Calculated properties

With revTPSS, we obtain for Cs₂NaAlH₆ in Fm-3m, no. 225 a calculated bandgap of 2.88 eV.
In the lab, MoB2 (P6/mmm) shows a band gap of 0 eV (hexagonal, metallic, no gap). With AM05, we obtain for α-molybdenum diboride a calculated bandgap of 0.00 eV.
Calculations on ordered Ge₀.₇₅Si₀.₂₅ in P-6m2, no. 187 (-2% strain applied along the [0001] axis) with PBEsol yield a mean lateral strain ε_lat of 0.346 %.
Experiment gives Mg0.25Zn0.75O (alloy, P63mc) a band gap of 3.83 eV (film, optical absorption). Calculations on ordered Mg₀.₂₅Zn₀.₇₅O in P4/mmm, no. 123 with r2SCAN yield a calculated minimum direct band gap of 3.314 eV.
Calculations on SrLa2Hf3O9 in P-3m1 (on the lattice of SrLa2Ti3O9) with PBE yield a DOS within ~0.4 eV of E_F of 0.351 states/eV per atom.
With LDA, we obtain for PbSiCSn in Pmm2, no. 25 (+1% strain applied along the [010] axis) a DOS within ~0.2 eV of E_F of 0.277 states/eV per atom and a mean carrier speed at the Fermi energy of 8.666 10⁵ m/s.
Calculations on Sr₃ZrMoO₇ in I4mm, no. 107 with r2SCAN (remark: doubtful) yield a max. atomic spin moment m_s of 1.398 Bohr magnetons.
Calculations on AlB5N6 in R32 (-1% biaxial strain in the (0001) plane) with PBE0@PBE yield a calculated minimum direct band gap of 6.006 eV.
As measured, MnF2 (P42/mnm) has a shear modulus of 30 GPa (single crystal, Voigt-Reuss-Hill average of measured single-crystal constants), an ordered moment of 5 μB (rutile, for Mn), a Poisson's ratio of 0.349 (rutile, 293 K, Hill average of single-crystal constants, pulse ultrasonic) and a longitudinal speed of sound of 5.779 km/s (rutile, 300 K, Hill average of single-crystal constants, pulse ultrasonic). Calculations on rutile MnF2 in P42/mnm with PBE yield a Voigt–Reuss–Hill shear modulus of 27.05 GPa, an aggregate Young's modulus Y (VRH) of 73.30 GPa, a max. atomic spin moment m_s of 4.167 Bohr magnetons, a ν_VRH of 0.355 and a polycrystalline longitudinal sound velocity of 5.614 km s⁻¹.
With PBE, we obtain for monoclinic nickel(II) tungstate a shortest Ni–X distance (X in the first shell) of 2.044 Å and a longest Ni–X distance (X = first-shell neighbor) of 2.075 Å.
With PBEsol, we obtain for ordered PbZr₀.₅Ti₀.₅O₃ in P4/mmm, no. 123 (external pressure of 2.5 GPa) a length of lattice vector a of 4.030 Å, a c-axis length of 7.984 Å, a D_calc of 8.319 g/cm^3, a ⟨d_NN⟩ of 2.131 Å, a shortest Ti–X distance (X in the first shell) of 1.903 Å and a longest Ti–X distance (X = first-shell neighbor) of 2.015 Å.
Calculations on RuCo₂NiSi₈ in C2/m, no. 12 with TPSS (remark: doubtful: the average over energy may be far from the value at the Fermi level itself, and can even change the other way) yield a DOS within ~0.4 eV of E_F of 0.365 states/eV per atom.